Calculated properties

formula & symmetry & case & functional & remark & result & lab value \\
\hline
rhombohedral In$_{3}$GaCdZnO$_{8}$ & R3m & - & r2SCAN & - & volume 13 Å³ per atom & - \\
CsCl-type sodium iodide & - & - & PBE & - & volume 34 Å³ per atom & NaI (Fm-3m): volume = 33.90 Å³/atom (diffraction) \\
monoclinic Sn$_{5}$Ge$_{5}$Si$_{2}$ & Cm & under +5.4% shear between [100] and [010] & PBE & - & calculated band gap 0.0 eV & - \\
SrAlSiH & P3m1 & on the lattice of SrAlGeH & GW (G₀W₀@PBE) & - & calculated band gap 1.2 eV & unstrained SrAlSiH (P3m1): band gap = 0.63 eV (powder, optical absorption) \\
monoclinic TiSi$_{2}$O$_{6}$ & C2 & +2% uniaxial strain parallel to [010] & PBEsol & doubtful & mean electron effective mass 4.77 electron masses & - \\
tetragonal Ni$_{2}$SeO & P4/mmm & - & CHGNet 0.3.0 (machine-learned potential) & - & volume 12 Å³ per atom & - \\
trigonal Ga$_{2}$BaH$_{2}$ & P$\bar{3}$m1 & -3% uniaxial strain parallel to [0001] & r2SCAN & - & density of states within about 0.2 eV of the Fermi level 0.032 states/eV per atom; energy relative to the unstrained cell 3.026 meV/atom; uniaxial stress, positive in tension -1.786 GPa & - \\
cubic SnOS & P2$_{1}$3 & - & PBE & - & volume 16 Å³ per atom & - \\
pyrargyrite (silver orthothioantimonite) & R3c & - & PBE & - & mean electron effective mass 0.43 electron masses & - \\
trigonal Ni$_{3}$Co$_{5}$Fe$_{2}$ & P3m1 & - & EAM (force field) & - & elastic constant C44 53.13 GPa; Poisson's ratio (Hill average) 0.340; longitudinal speed of sound in a polycrystal 5.319 km/s; transverse speed of sound in a polycrystal 2.618 km/s; elastic Debye temperature 392.1 K & - \\
W3Ge2Si4 & I4/mmm & +2.25% biaxial strain in the (001) plane & r2SCAN & - & calculated band gap 0.0 eV & - \\
monoclinic hafnium titanate (HfTiO$_{4}$) & P2$_{1}$ & - & PET-OMat-S (machine-learned potential) & - & volume 11 Å³ per atom & - \\
tetragonal TiZr$_{2}$HfO$_{8}$ & P$\bar{4}$2m & +1.5% biaxial strain parallel to (001), zero out-of-plane strain & PBE & - & mean distance to the nearest neighbour 2.010 Å; shortest distance from Ti to its first shell of neighbours 1.877 Å; longest distance from Ti to its first shell of neighbours 1.877 Å & - \\
cubic manganese gallium nitride (Mn$_{3}$GaN) & Pm$\bar{3}$m & FM & LDA & - & net magnetic moment 0.6 μB per atom & - \\
In3PAs2 & Imm2 & - & PBE & - & formation energy -0.3 eV per atom & - \\
cubic gadolinium hexaboride (GdB$_{6}$) & Pm$\bar{3}$m & - & PBE & - & bulk modulus 168 GPa & bulk modulus = 190 GPa (single crystal, 298 K, X-ray compression) \\
SnGeTe$_{4}$ & - & 2D sheet & LDA (VWN) & - & density of states within about 0.2 eV of the Fermi level 0.689 states/eV per atom & - \\
trigonal Zr$_{2}$SeTe$_{3}$ & P3m1 & - & PBE+D3(BJ) & - & density 6.342 g/cm³; mean distance to the nearest neighbour 2.835 Å; lattice constant a 3.813 Å; lattice constant c 13.39 Å; mean distance from the Zr site to its 6 nearest neighbours 2.855 Å & - \\
Ga$_{4}$Se$_{3}$S & - & 2D sheet, +0.5% in-plane biaxial strain & SCAN & doubtful & hole mass (harmonic mean over directions) 2.557 m_e & - \\
orthorhombic CoScH$_{2}$ & Pmmm & - & r2SCAN & - & density of states within about 0.2 eV of the Fermi level 0.433 states/eV per atom; mean Fermi velocity 3.766 10⁵ m/s; spin polarisation near the Fermi level 20.38 %; largest spin moment on one atom 0.707 μB & - \\
orthorhombic Ru$_{2}$SrBaO$_{6}$ & Amm2 & - & LDA & - & density of states within about 0.2 eV of the Fermi level 0.595 states/eV per atom & - \\
tetragonal Co$_{2}$CaGe$_{2}$ & I4/mmm & at the lattice parameters of YCo$_{2}$Ge$_{2}$ & MS2 & - & density of states within about 0.2 eV of the Fermi level 0.322 states/eV per atom & - \\
BaSrTi2O6 & Amm2 & +0.5% biaxial strain in the (010) plane & CHGNet 0.3.0+D3(BJ) (machine-learned potential) & - & volume 13 Å³ per atom & - \\
titanium(III) bromide (TiBr$_{3}$) & - & 2D sheet, uniaxially strained by +0.75% along a shortest lattice vector & r2SCAN & - & largest spin moment on one atom 0.872 μB & - \\